Computed values

V3Ga3Al2 (Pmmm) by r2SCAN → volume per atom 14.1 Å³ per atom
Pt4CoCuAl6 (I4/mmm), -1% (001) biaxial strain by PET-OMAD-S (machine-learned potential) → volume per atom 13.5 Å³ per atom
Nb8Re (I4/mmm) by PBEsol → volume per atom 17.1 Å³ per atom
Cd4MnSe4Te (I-4) by PET-OMat-S (machine-learned potential) → volume per atom 30.1 Å³ per atom
C6H2Cl2O4 (P2_1/c), at p = 3 GPa by rVV10 → volume per atom 10.8 Å³ per atom; vs observed: C6H2Cl2O4 (P21/c) at ambient pressure: volume 12.31 Å³/atom (100 K, diffraction)
PdCuSn (P4/nmm) by r2SCAN → volume per atom 16.7 Å³ per atom
AuCu (Pm-3m), -1.2% biaxial strain in the (001) plane by EAM (force field) → volume per atom 14.5 Å³ per atom; vs observed: unstrained AuCu (P4/mmm): volume 14.39 Å³/atom (diffraction)
Y2NbVO8 (I-4m2), -0.5% (110) biaxial strain by HSE06 → volume per atom 13.8 Å³ per atom